Computed values

We ran GGA-PBEsol on NiPd<sub>5</sub>C<sub>2</sub> (C2) and found that its V/N is 12.3 Å3/atom.
We ran PET-OMat-S (machine-learned potential) on AuPTe (Cm) (+1.2% uniaxial strain along [010]) (remark: doubtful: it relaxed to a cell whose proportions differ from the given one's by over 8%) and found that its V/N is 24.5 Å3/atom.
We ran MACE-MPA-0 (machine-learned potential) on Nb<sub>5</sub>W<sub>4</sub> (I4/mmm) (-1% biaxial strain in the (001) plane) and found that its V/N is 17.0 Å3/atom.
When Hf3Ni2Si3Ge (Cm) is calculated with r²SCAN, the V/N is 15.1 Å3/atom.
When Mg<sub>2</sub>SnHg<sub>2</sub>S<sub>5</sub> (R3m) (at 8 GPa) is calculated with BEEF-vdW, the V/N is 19.2 Å3/atom.
When Zn2SiO4-V (Imma) (+1.5% biaxial strain in the (001) plane) is calculated with rigid-ion Morse (force field), the V/N is 9.7 Å3/atom. Measurements on unstrained Zn2SiO4 (Imma) find a volume of 9.90 Å³/atom (diffraction).
When Co<sub>3</sub>Pt<sub>4</sub>Cu<sub>5</sub> (P3m1) (-0.75% uniaxial strain along [11-20]) is calculated with r²SCAN, the V/N is 12.9 Å3/atom.
When CaAg<sub>2</sub>PbSSe<sub>3</sub> (P1) is calculated with MACE-MPA-0 (machine-learned potential), the V/N is 26.5 Å3/atom.
We ran GGA-PBEsol on HgZn4S2Te3 (R3m) (-1% biaxial strain in the (0001) plane) and found that its V/N is 25.2 Å3/atom.
We ran PBEsol+U on antiperovskite Ti<sub>3</sub>InN and found that its V/N is 14.6 Å3/atom.
When PbO (P4/nmm) is calculated with rev-vdW-DF2, the V/N is 18.8 Å3/atom. Experiment gives it a volume of 19.65 Å³/atom (30 K, diffraction).
When ZrTiPd2Si2 (P-4m2) (P-4m2 order with 33% unlike pairs) is calculated with PET-OMat-S (machine-learned potential), the V/N is 18.9 Å3/atom.
We ran rVV10 on C5H6O2 (P21/c) (at 3 GPa) and found that its V/N is 7.5 Å3/atom. In the lab, C5H6O2 (P21/c) at ambient pressure shows a volume of 9.14 Å³/atom (163 K, diffraction).
We ran LDA on W<sub>3</sub>Se<sub>4</sub>STe (Cm) (at 4 GPa) and found that its V/N is 19.0 Å3/atom.
We ran r²SCAN on Pb<sub>3</sub>Cu<sub>2</sub>Zn<sub>2</sub>P<sub>4</sub> (P-3m1) and found that its V/N is 20.1 Å3/atom.
We ran WC on AgBGeS<sub>4</sub> (I-4) and found that its V/N is 19.8 Å3/atom.
We ran SevenNet-l3i5+D3(BJ) (machine-learned potential) on Br<sub>3</sub>F (Cmc2<sub>1</sub>) and found that its V/N is 25.8 Å3/atom.
We ran r²SCAN on PtAu<sub>2</sub>AgIn<sub>2</sub> (R3m) (at 6 GPa) and found that its V/N is 20.1 Å3/atom.
We ran r²SCAN on NaBrF2 (R-3m) and found that its V/N is 17.9 Å3/atom.
When CS2 (P42/mnm) is calculated with HSE06+D3, the V/N is 31.0 Å3/atom.
When Ta5Ru (Cmmm) is calculated with HSE06, the V/N is 17.0 Å3/atom.
We ran HSE06 on Y4Al5Zn (Amm2) (+0.5% uniaxial strain along [100]) and found that its V/N is 22.4 Å3/atom.
We ran r²SCAN on NbTi<sub>2</sub>Si<sub>2</sub>C<sub>5</sub> (P3m1) and found that its V/N is 12.2 Å3/atom.
We ran r²SCAN on Pd<sub>2</sub>NiSn<sub>4</sub> (C2/m) and found that its V/N is 20.2 Å3/atom.
We ran HSE06 on NaZn<sub>4</sub>As<sub>3</sub> (R-3m) (-1.6% uniaxial strain along [11-20]) and found that its V/N is 20.4 Å3/atom. Experiment gives unstrained NaZn4As3 (R-3m) a volume of 20.61 Å³/atom (200 K, diffraction).
When Ti6NbAl5 (Cmmm) (+0.8% biaxial strain in the (010) plane) is calculated with PET-OMAD-S (machine-learned potential), the V/N is 16.1 Å3/atom.
When MnFe<sub>6</sub> (C2/m) (+2% uniaxial strain along [010]) is calculated with MACE-MPA-0 (machine-learned potential) (remark: not the ground state), the V/N is 10.9 Å3/atom.
We ran GGA-PBEsol on LuLa<sub>3</sub>O (Pm-3m) and found that its V/N is 26.0 Å3/atom.
We ran GGA-PBEsol on CdHgZn<sub>2</sub>Te<sub>4</sub> (Pm) (+1.2% biaxial strain in the (001) plane) and found that its V/N is 31.5 Å3/atom.
We ran GGA-PBEsol on BaSnBi<sub>2</sub> (Cmcm) (+3% biaxial strain in the (100) plane) and found that its V/N is 34.2 Å3/atom.
When YGeTaO<sub>6</sub> (P312) is calculated with SevenNet-l3i5 (machine-learned potential), the V/N is 12.5 Å3/atom.
We ran r²SCAN on Mg<sub>2</sub>SiGeP<sub>2</sub>As<sub>2</sub> (C2) (C2 order with 50% unlike pairs) and found that its V/N is 22.6 Å3/atom.